- Ge2SSe3 (Cm), -1.2% biaxial strain in the (001) plane: r2SCAN+D3(BJ) a 10.89 angstrom, lattice parameter b 5.988 angstrom, lattice parameter c 6.177 angstrom, crystal density 4.102 g cm⁻³, mean nearest-neighbor separation 2.297 angstrom, shortest Ge–neighbor distance in the first coordination shell 2.235 angstrom
- Ag<sub>2</sub>HgSnS<sub>3</sub>Se (No. 8), uniaxial [010] strain of +1%: DFT-r2SCAN a 8.292 angstrom, lattice parameter b 8.247 angstrom, lattice parameter c 7.264 angstrom, crystal density 5.764 g cm⁻³, mean nearest-neighbor separation 2.491 angstrom, shortest Sn–neighbor distance in the first coordination shell 2.424 angstrom
- CsKRb<sub>2</sub>Li<sub>4</sub>Te<sub>4</sub> (No. 107), +0.75% equibiaxial strain in (001): DFT-r2SCAN a 7.062 angstrom, lattice parameter c 15.94 angstrom, crystal density 3.682 g cm⁻³, mean nearest-neighbor separation 3.142 angstrom, shortest Cs–neighbor distance in the first coordination shell 3.744 angstrom, largest Cs–ligand distance in the first coordination shell 3.782 angstrom
- In2Sc3N5 (C2/m): DFT-r2SCAN a 10.70 angstrom, lattice parameter b 3.232 angstrom, lattice parameter c 7.868 angstrom, crystal density 6.070 g cm⁻³, mean nearest-neighbor separation 2.246 angstrom, β (conventional cell) 119.1 deg
- TiTe2 (P63mc): r2SCAN+rVV10 a 3.770 angstrom, lattice parameter c 13.55 angstrom, crystal density 6.036 g cm⁻³, mean nearest-neighbor separation 2.765 angstrom [measured: TiTe2 (CdI2 type, P-3m1): density = 6.26 g/cm³ (X-ray diffraction)]
- ordered ZnS<sub>0.8</sub>Te<sub>0.2</sub> (No. 160), at p = 1.5 GPa: DFT-HSE06 a 3.908 angstrom, lattice parameter c 48.04 angstrom, crystal density 4.568 g cm⁻³, mean nearest-neighbor separation 2.357 angstrom, shortest S–neighbor distance in the first coordination shell 2.310 angstrom, largest S–ligand distance in the first coordination shell 2.370 angstrom
- Mg<sub>4</sub>Pt<sub>2</sub>InAl (No. 187): DFT-r2SCAN a 4.514 angstrom, lattice parameter c 8.476 angstrom, crystal density 6.985 g cm⁻³, mean nearest-neighbor separation 2.698 angstrom
- ordered Ga<sub>0.125</sub>Al<sub>0.875</sub>N (No. 156): DFT-r2SCAN a 3.116 angstrom, lattice parameter c 20.03 angstrom, crystal density 3.654 g cm⁻³, mean nearest-neighbor separation 1.894 angstrom
- ordered Ge<sub>0.625</sub>Si<sub>0.375</sub> (No. 38): DFT-r2SCAN a 3.946 angstrom, lattice parameter b 7.887 angstrom, lattice parameter c 11.16 angstrom, crystal density 4.280 g cm⁻³, mean nearest-neighbor separation 2.398 angstrom
- Mg2SiO4 (Cmc21), at 10 GPa: DFT-r2SCAN a 2.724 angstrom, lattice parameter b 9.209 angstrom, lattice parameter c 9.234 angstrom, crystal density 4.035 g cm⁻³, mean nearest-neighbor separation 1.823 angstrom, shortest Si–neighbor distance in the first coordination shell 1.695 angstrom [measured: Mg2SiO4 (orthorhombic, Pnma) at ambient pressure: density = 3.21 g/cm³ (298 K)]
- AgSn<sub>2</sub>As<sub>3</sub> (No. 9): DFT-PBEsol a 7.343 angstrom, lattice parameter b 12.81 angstrom, lattice parameter c 7.377 angstrom, crystal density 5.775 g cm⁻³, mean nearest-neighbor separation 2.555 angstrom, β (conventional cell) 109.1 deg
- Sr3AlO4F (I4/mcm): DFT-r2SCAN a 6.754 angstrom, lattice parameter c 11.16 angstrom, crystal density 4.866 g cm⁻³, mean nearest-neighbor separation 2.119 angstrom [measured: a = 6.782, c = 11.144 Å]
- AlSb (aluminum antimonide): DFT-r2SCAN a 6.177 angstrom, crystal density 4.191 g cm⁻³, mean nearest-neighbor separation 2.675 angstrom, mean nearest-neighbour (NN) distance of antimony for a coordination number of 4 2.675 angstrom [measured: a = 6.136 Å (sphalerite, 298 K), density = 4.26 g/cm³ (cubic, 298 K)]
- CdHgZn<sub>2</sub>S<sub>4</sub> (No. 8): DFT-HSE06 a 14.76 angstrom, lattice parameter b 3.987 angstrom, lattice parameter c 6.962 angstrom, crystal density 5.228 g cm⁻³, mean nearest-neighbor separation 2.403 angstrom, β (conventional cell) 117.5 deg
- Pd<sub>2</sub>B (No. 58): DFT-r2SCAN a 4.711 angstrom, lattice parameter b 5.136 angstrom, lattice parameter c 3.146 angstrom, crystal density 9.758 g cm⁻³, mean nearest-neighbor separation 2.110 angstrom, shortest Pd–neighbor distance in the first coordination shell 2.110 angstrom [measured: a = 4.692, b = 5.127, c = 3.11 Å (diffraction, on the paper's own axes), density = 9.93 g/cm³ (orthorhombic, theoretical density)]
- YAu<sub>2</sub>Ge<sub>2</sub> (No. 139), at p = 6 GPa: DFT-r2SCAN a 4.243 angstrom, lattice parameter c 10.43 angstrom, crystal density 11.10 g cm⁻³, mean nearest-neighbor separation 2.606 angstrom, shortest Ge–neighbor distance in the first coordination shell 2.343 angstrom, largest Ge–ligand distance in the first coordination shell 2.563 angstrom